DFT results

CdYAsSe (R3m, #160)
functional: LDA
remark: without LO-TO splitting
highest zone-center phonon frequency: 232 cm⁻¹

C11b Ti2Pd
functional: HSE06
remark: without LO-TO splitting
highest zone-center phonon frequency: 325 cm⁻¹

InN, -0.8% axial strain in the [11-20] direction
functional: AM05
remark: doubtful: the result may have an error that comes from the set-up or the analysis; without LO-TO splitting
highest zone-center phonon frequency: 558 cm⁻¹
experiment: InN (F-43m): highest zone-centre phonon 457 cm⁻¹ (film, Raman scattering)

Hf2CGe (R3m, #160)
functional: MACE-MPA-0 (machine-learned potential)
remark: without LO-TO splitting
highest zone-center phonon frequency: 446 cm⁻¹

Sr2PdPtBi2 (Pc)
functional: PBEsol
remark: without LO-TO splitting
highest zone-center phonon frequency: 178 cm⁻¹

Ga2Al2N3P (P3m1), on the lattice of In2Al2N3P
functional: PBEsol
remark: without LO-TO splitting
highest zone-center phonon frequency: 596 cm⁻¹

CsSbBr6 (R-3)
functional: r²SCAN
remark: without LO-TO splitting
highest zone-center phonon frequency: 218 cm⁻¹

PbCdSSe (P6_3mc, #186)
functional: LDA
remark: without LO-TO splitting
highest zone-center phonon frequency: 287 cm⁻¹

ScAl4N5 (I-4m2), -1.5% uniaxial strain along [100]
functional: r²SCAN
remark: without LO-TO splitting
highest zone-center phonon frequency: 852 cm⁻¹

SrAgGe3 (I4mm, #107)
functional: SOGGA
remark: without LO-TO splitting
highest zone-center phonon frequency: 215 cm⁻¹

ZrCu2Ga (Fm-3m, #225)
functional: WC
remark: without LO-TO splitting
highest zone-center phonon frequency: 222 cm⁻¹

Heusler HfPd2Sn (Fm-3m, #225)
functional: BEEF-vdW
remark: without LO-TO splitting
highest zone-center phonon frequency: 140 cm⁻¹

rock-salt ScN (Fm-3m), +4.5% uniaxial strain along [111]
functional: PBEsol
remark: without LO-TO splitting
highest zone-center phonon frequency: 283 cm⁻¹
experiment: ScN (Fm-3m): highest zone-centre phonon 340.7 cm⁻¹ (film, spectroscopic ellipsometry)

TlCdBiCl6 (P312, #149)
functional: MACE-MPA-0 (machine-learned potential)
remark: without LO-TO splitting
highest zone-center phonon frequency: 235 cm⁻¹

Ti2Ge (P6_3/mmc, #194)
functional: r²SCAN
remark: without LO-TO splitting
highest zone-center phonon frequency: 313 cm⁻¹

InY2AlN4 (I-4, #82)
functional: PBEsol
remark: without LO-TO splitting
highest zone-center phonon frequency: 617 cm⁻¹

Sc6O (P-31m, #162)
functional: r²SCAN
remark: without LO-TO splitting
highest zone-center phonon frequency: 358 cm⁻¹

L12 NbRu3 (Pm-3m), -2.4% biaxial strain in the (111) plane, other dimensions held
functional: r²SCAN
remark: without LO-TO splitting
highest zone-center phonon frequency: 238 cm⁻¹

InAlS3 (Cc, #9)
functional: HSE06
remark: without LO-TO splitting
highest zone-center phonon frequency: 499 cm⁻¹

CrB-type MoB, (100) in-plane biaxial strain of +3.6%
functional: vdW-DF3-opt2
remark: without LO-TO splitting
highest zone-center phonon frequency: 600 cm⁻¹

InP
functional: LDA+SOC
remark: without LO-TO splitting
highest zone-center phonon frequency: 304 cm⁻¹
experiment: highest zone-centre phonon 305 cm⁻¹ (zinc blende, single crystal, 300 K, Raman scattering)

HfTa2Mo (P4/mmm, #123)
functional: PET-MAD-S 1.6 (machine-learned potential)
remark: without LO-TO splitting
highest zone-center phonon frequency: 189 cm⁻¹

Sc2ZrRu3Si3 (Amm2, #38)
functional: PBEsol
remark: without LO-TO splitting
highest zone-center phonon frequency: 408 cm⁻¹

Ni5PTe2 (I4/mmm, #139)
functional: rVV10
remark: without LO-TO splitting
highest zone-center phonon frequency: 299 cm⁻¹

Ba4SeTe3 (Pmmm), at 1.5 GPa
functional: PBEsol
remark: without LO-TO splitting
highest zone-center phonon frequency: 126 cm⁻¹

YCo2NiB (P4/mmm)
functional: HISS
remark: doubtful: a missing or small moment may come from starting with too little spin, or none; without LO-TO splitting
highest zone-center phonon frequency: 621 cm⁻¹

TaAu6Al (P4/mmm, #123), in the unit cell of TaPt6Al
functional: EAM (force field)
remark: without LO-TO splitting
highest zone-center phonon frequency: 268 cm⁻¹

CoMo3 (Immm, #71), -0.5% axial strain in the [001] direction
functional: PBEsol
remark: without LO-TO splitting
highest zone-center phonon frequency: 272 cm⁻¹

Sc6TaSbO2 (Fm-3m, #225), in the unit cell of Sc6TaNbO2
functional: HSE06
remark: without LO-TO splitting
highest zone-center phonon frequency: 416 cm⁻¹

NaCdPSe4 (I-4, #82), in the unit cell of NaCdPS4
functional: PBEsol
remark: without LO-TO splitting
highest zone-center phonon frequency: 441 cm⁻¹

AgNaSn2Cl6 (R3)
functional: HSE06
remark: without LO-TO splitting
highest zone-center phonon frequency: 265 cm⁻¹

MgTiCuZn (F-43m), +3% biaxial strain in the (110) plane, other dimensions held
functional: SevenNet-l3i5 (machine-learned potential)
remark: without LO-TO splitting
highest zone-center phonon frequency: 250 cm⁻¹